Computed values

compound & symmetry & system & measured & theory & remark & result \\
\hline
Ge$_{2}$Hg$_{2}$SeTe & P2$_{1}$/m & - & - & PBEsol & - & volume 24.9 Å³ per atom \\
FeNi$_{3}$S$_{4}$ & I$\bar{4}$2m & - & - & TM & - & calculated band gap 0.00 eV \\
LaFeO3 & Pm-3m & - & LaFeO3 (orthorhombic perovskite, Pnma): saturation moment per atom 0.0088 μB (single crystal, in a saturating field, weak ferromagnetic moment of canted antiferromagnet, bulk) & r2SCAN & - & magnetic moment 0.85 μB per atom \\
C$_{16}$H$_{11}$ClO & P1 & uniaxially strained by +0.75% along [010] & - & HSE06+D3(BJ) & doubtful: the cell may not be fully relaxed & electron effective mass 5.61 electron masses \\
Ta2Mo2AgCu3 & P4mm & - & - & LDA & - & density of states within about 0.2 eV of the Fermi level 0.823 states/eV per atom \\
diyttrium triselenide & P$\bar{3}$m1 & strained +1.5% in shear between [1$\bar{1}$00] and [0001] & - & LDA & - & hole mass (harmonic mean over directions) 0.256 m_e; median energy of the optical transitions 4.209 eV \\
AuCu$_{2}$Sn & P4/mmm & - & - & PBEsol & - & volume 15.4 Å³ per atom \\
B$_{2}$CoFe$_{2}$ & P4/mbm & - & - & HSE06 & doubtful: it includes the strain energy of another functional's geometry & formation energy -0.16 eV per atom \\
CaCl$_{6}$K$_{2}$Pb & Fm$\bar{3}$m & - & - & HSE06 & - & formation energy -1.90 eV per atom \\
CdSnBr6 & R-3 & - & - & vdW-DF-cx & - & volume 29.1 Å³ per atom \\
Ta5Fe & P4/mmm & - & - & EAM (force field) & - & elastic constant C44 77.01 GPa; Poisson's ratio (Hill average) 0.345; longitudinal speed of sound in a polycrystal 3.977 km/s; transverse speed of sound in a polycrystal 1.933 km/s; elastic Debye temperature 253.2 K \\
VFe2Ni3 & P4/mmm & +1.6% biaxial strain in the (001) plane & - & MACE-MPA-0 (machine-learned potential) & - & volume 11.8 Å³ per atom \\
CoNiRu$_{4}$Ta$_{2}$ & P4/mmm & uniaxially strained by -2% along [001] & - & r2SCAN+rVV10 & - & density of states within about 0.2 eV of the Fermi level 0.972 states/eV per atom \\
LuNaTe$_{2}$ & P6$_{3}$/mmc & - & - & HSE06 & - & calculated smallest direct gap 2.740 eV; shear modulus (Hill average) 13.95 GPa; Young's modulus (Hill average) 36.58 GPa; elastic constant C11 66.81 GPa; elastic constant C12 18.61 GPa; elastic constant C13 15.93 GPa \\
CoNiPt & P3m1 & biaxial ε$_{∥}$ = +1.5%, (11$\bar{2}$0) plane & - & EAM (force field) & - & energy relative to the unstrained cell 4.600 meV/atom; mean in-plane stress, positive in tension 4.016 GPa \\
Fe$_{2}$MnPt & I$\bar{4}$m2 & lattice fixed to that of MoFe$_{2}$Pt & - & HSEsol & - & magnetic moment 2.65 μB per atom \\
chalcopyrite-type CuN$_{2}$P & - & uniaxially strained by -2.4% along [001] & unstrained CuN2P (I-42d): a = 4.503, c = 7.616 Å (powder X-ray diffraction) & HSE06 & - & lattice constant a 4.526 Å; lattice constant c 7.439 Å; density 5.341 g/cm³; mean distance to the nearest neighbour 1.756 Å; shortest distance from N to its first shell of neighbours 1.633 Å; longest distance from N to its first shell of neighbours 1.633 Å \\
Ru4Ag2CuNi5 & Cm & Cm order with 44% unlike pairs & - & PBEsol & - & formation energy 0.40 eV per atom \\
Mn2FePtCo2 & P4mm & - & - & MACE-MPA-0 (machine-learned potential) & - & lowest optical phonon at the zone centre (negative if imaginary) 96.33 cm⁻¹ \\
Co$_{5}$Ni$_{4}$Rh & P3m1 & - & - & r2SCAN & - & density 9.471 g/cm³; mean distance to the nearest neighbour 2.453 Å; lattice constant a 2.518 Å; lattice constant c 20.18 Å; mean distance from the Rh site to its 12 nearest neighbours 2.553 Å \\
CN$_{4}$Si$_{2}$ & Aea2 & uniaxially strained by -0.5% along [010] & - & r2SCAN & doubtful & hole mass (harmonic mean over directions) 1.968 m_e \\
Ba$_{3}$CdSn$_{3}$Sr$_{3}$Zn$_{2}$ & Imm2 & - & - & PET-OMAD-S (machine-learned potential) & - & volume 32.9 Å³ per atom \\
Cu$_{4}$Fe$_{3}$Ni & P$\bar{4}$m2 & - & - & optB88-vdW & - & density of states within about 0.2 eV of the Fermi level 0.685 states/eV per atom; spin polarisation near the Fermi level -44.11 %; largest spin moment on one atom 2.562 μB \\
CoGe$_{2}$Y & Cmcm & - & - & MACE-MPA-0 (machine-learned potential) & - & formation energy -0.65 eV per atom \\